First-principles data

At the r2SCAN+rVV10 level, ZrPtSn (F-43m) shows a volume per atom of 21.4 Å3/atom.
According to r2SCAN meta-GGA, NaYGeO4 (Pnma, #62) has a volume per atom of 13.8 Å3/atom.
At the r2SCAN meta-GGA level, LiBiCr2O6 (R3, #146) shows a volume per atom of 10.5 Å3/atom.
At the r2SCANh level, PtGeSe (Pca21, #29) shows a volume per atom of 18.4 Å3/atom. Experimentally, it has a volume of 18.24 Å³/atom (diffraction).
According to r2SCAN meta-GGA, Pr3Ru3I (R-3m, #166) has a volume per atom of 28.3 Å3/atom.
At the r2SCAN meta-GGA level, Ti4VSi3 (I4/mcm, #140) shows a volume per atom of 14.7 Å3/atom.
At the r2SCAN meta-GGA level, CsBa2NpO6 (P21, #4) shows a volume per atom of 18.9 Å3/atom.
According to DFT (PBE), CaB2O4 (Ama2) has a volume per atom of 9.2 Å3/atom. Measurements on CaB2O4 (Pccn) find a volume of 10.35 Å³/atom (diffraction).
According to r2SCAN meta-GGA, YMgH6 (P4/mmm) has a volume per atom of 7.6 Å3/atom.
At the r2SCAN+rVV10 level, FrCuCl3 (C2221, #20) shows a volume per atom of 26.7 Å3/atom.
At the r2SCAN+rVV10 level, CsAg2AuTe2 (P-1, #2) shows a volume per atom of 31.0 Å3/atom.
According to r2SCAN+U, Mg2Ni3CoO6 (C2/m, #12) has a volume per atom of 9.3 Å3/atom.
According to r2SCAN+rVV10, CsPdF5 (P-1, #2) (NSP calculation) has a volume per atom of 16.7 Å3/atom.
According to DFT (PBE), scheelite-type zirconium germanate has a volume per atom of 10.8 Å3/atom. As measured, it has a volume of 10.41 Å³/atom (diffraction).
According to r2SCAN+D4, Hg7Al2Cl8 (P-1, #2) has a volume per atom of 27.6 Å3/atom.
At the r2SCAN meta-GGA level, CsRuF3 (Pm-3m, #221) shows a volume per atom of 15.7 Å3/atom.
According to rev-vdW-DF2, C3S2 (Cmce) has a volume per atom of 20.8 Å3/atom.
At the r2SCAN+U+rVV10 level, Li2MnBr4 (Cmmm, #65) shows a volume per atom of 23.2 Å3/atom.
According to DFT (PBE), Sr3MoO6 (P21/c, #14) has a volume per atom of 15.0 Å3/atom.
At the r2SCAN+rVV10 level, Cs2AgBiI6 (cesium silver bismuth iodide) (P-3m1, #164) shows a volume per atom of 42.5 Å3/atom.
According to r2SCAN+D4, Ge2As4Te3 (P-3m1, #164) has a volume per atom of 26.3 Å3/atom.
According to r2SCAN+U, TiOF2 (titanium oxyfluoride) (P6mm, #183) has a volume per atom of 15.5 Å3/atom.
According to r2SCAN meta-GGA, RbCaRu4SiAs3 (I4/mmm, #139) has a volume per atom of 20.2 Å3/atom.
According to DFT (PBE), Co2Be7Si2 (R3m, #160) has a volume per atom of 8.8 Å3/atom.
At the r2SCAN meta-GGA level, KHS (potassium hydrosulfide) (P21/m, #11) shows a volume per atom of 23.1 Å3/atom.
At the r2SCAN+rVV10 level, Hg4OF2 (I-42d, #122) shows a volume per atom of 20.2 Å3/atom.
At the r2SCAN meta-GGA level, NiAl2S4 (P-3m1) shows a volume per atom of 19.9 Å3/atom.
According to r2SCAN meta-GGA, KYPt2As2 (P63/mmc) (no spin) has a volume per atom of 23.2 Å3/atom.
According to r2SCAN+rVV10, Ba7O4I6 (C2/m) has a volume per atom of 34.1 Å3/atom.
At the r2SCAN+rVV10 level, LaOsTcO6 (P312) shows a volume per atom of 13.6 Å3/atom.
According to r2SCAN meta-GGA, SrAu2Si2 (I4/mmm, #139) has a volume per atom of 19.9 Å3/atom. As measured, it has a volume of 19.36 Å³/atom (diffraction).
According to r2SCAN meta-GGA, BaAg2SnS4 (I-42m, #121) has a volume per atom of 25.1 Å3/atom. Experimentally, BaAg2SnS4 (I222) has a volume of 24.78 Å³/atom (diffraction).